DFT results

Zr4CN2 [I4/mmm] (+3% uniaxial strain along [110], other dimensions held) was studied in PET-OMat-S (machine-learned potential), where its energy relative to the unstrained cell equals 12.23 meV/atom and its uniaxial stress, positive in tension equals 8.780 GPa.

A 2D form of boron nitride was studied in LAK (remark: without LO-TO splitting), where its highest zone-center phonon equals 1372 cm⁻¹.

Within PET-OMat-S (machine-learned potential), MnIrPt4Al2 [R-3m] (remark: without LO-TO splitting) is found to have a highest zone-center phonon of 288 cm⁻¹.

Within GGA-PBEsol, AlGaV2Se8 [C2, #5] is found to have a volume of 25.1 Å³ per atom.

Within HSE, BaPbZr2O6 [Pmm2, #25] ((100)-plane biaxial strain: -1.5%) is found to have a calculated smallest direct gap of 5.087 eV.

Within SevenNet-l3i5 (machine-learned potential), spinel MnNi2O4 (remark: not the ground state) is found to have a shear modulus (Hill average) of 43.37 GPa, a Young's modulus (Hill average) of 118.7 GPa, an elastic constant C11 of 194.5 GPa, an elastic constant C12 of 127.3 GPa, an elastic constant C44 of 51.46 GPa and a Poisson's ratio (Hill average) of 0.368.

W2IrCo5 [Amm2, #38] was studied in LDA, where its density of states within about 0.2 eV of the Fermi level equals 0.921 states/eV per atom and its largest spin moment on one atom equals 0.001 μB.

CsCl-type MgAu was studied in GGA-PBEsol, where its density equals 10.65 g/cm³, its mean distance to the nearest neighbour equals 2.820 Å, its lattice constant a equals 3.256 Å and its mean distance from the Au site to its 8 nearest neighbours equals 2.820 Å. Experimentally, MgAu (Pm-3m) has a = 3.26 Å (CsCl type).

Within GGA-PBE, monoclinic zirconium(IV) oxide (remark: without LO-TO splitting) is found to have a highest zone-center phonon of 722 cm⁻¹. When it is measured, the highest zone-centre phonon is 757 cm⁻¹ (monoclinic, highest Raman-active mode, Raman spectroscopy).

PdIn [Pm-3m, #221] was studied in SevenNet-l3i5 (machine-learned potential), where its shear modulus (Hill average) equals 7.34 GPa, its Young's modulus (Hill average) equals 21.55 GPa, its elastic constant C11 equals 115.2 GPa, its elastic constant C12 equals 114.8 GPa, its elastic constant C44 equals 23.56 GPa and its Poisson's ratio (Hill average) equals 0.469.

Within GGA-PBEsol, BAlAsSb [R3m, #160] is found to have a lattice constant a of 3.844 Å, a lattice constant c of 19.31 Å, a density of 4.726 g/cm³ and a mean distance to the nearest neighbour of 2.230 Å.

Within SevenNet-0 (machine-learned potential), ordered Sc0.5Ga0.5N [Cm, #8] is found to have a volume of 13.1 Å³ per atom.

PtCoNiSi6 [Imm2] was studied in LDA, where its volume equals 13.5 Å³ per atom.

Within GGA-PBE, MgNi6Ge6 [P6/mmm, #191] is found to have a lattice constant a of 5.084 Å and a lattice constant c of 7.890 Å.

Within GGA-PBEsol, Ni5Ge3 [C2/c, #15] ((100)-plane biaxial strain: -3%) is found to have a lattice constant a of 10.86 Å, a lattice constant b of 6.459 Å, a lattice constant c of 6.099 Å, a density of 9.101 g/cm³, a mean distance to the nearest neighbour of 2.324 Å and a shortest distance from Ge to its first shell of neighbours of 2.285 Å.

MgCr2S4 [Fd-3m] (on the lattice of CdCr2S4) was studied in LAK, where its calculated band gap equals 1.91 eV.

La2YTi3O9 [P4/mmm, #123] was studied in LDA, where its calculated band gap equals 0.00 eV.

Within PET-OMat-S (machine-learned potential), ordered AgSe0.5Te0.5 [R-3m, #166] is found to have a volume of 22.9 Å³ per atom.

HfTiTa2O8 [C222, #21] was studied in r²SCAN, where its magnetic moment equals 0.11 μB per atom.

Sc2Ti2O7 [Fd-3m, #227] (in the unit cell of Yb2Ti2O7) was studied in GGA-PBEsol, where its electron effective mass equals 1.16 electron masses.

Ni2NH [P-4m2, #115] (in the unit cell of Ni2NF) was studied in GGA-PBEsol, where its mean distance to the nearest neighbour equals 1.898 Å and its mean distance from the H site to its 4 nearest neighbours equals 2.006 Å.

A 2D form of ordered ReS1.5Se0.5 was studied in GGA-PBEsol, where its mean distance to the nearest neighbour equals 2.402 Å, its height between the outermost atoms equals 3.404 Å, its lattice constant a equals 3.027 Å, its lattice constant b equals 5.715 Å and its mean distance from the Re site to its 6 nearest neighbours equals 2.432 Å.

Within GGA-PBEsol, orthorhombic zinc silicon nitride is found to have a lattice constant a of 5.240 Å, a lattice constant b of 6.241 Å, a lattice constant c of 5.029 Å, a density of 4.906 g/cm³ and a mean distance to the nearest neighbour of 1.815 Å. As measured, ZnSiN2 (Pna21) has a = 5.246, b = 6.28, c = 5.022 Å (powder XRD, on the paper's own axes).

half-Heusler HfCoBi was studied in GW (G0W0@PBE) (remark: doubtful: the step to a band edge, which was taken from another method's bands, may not hold here), where its calculated band gap equals 0.86 eV.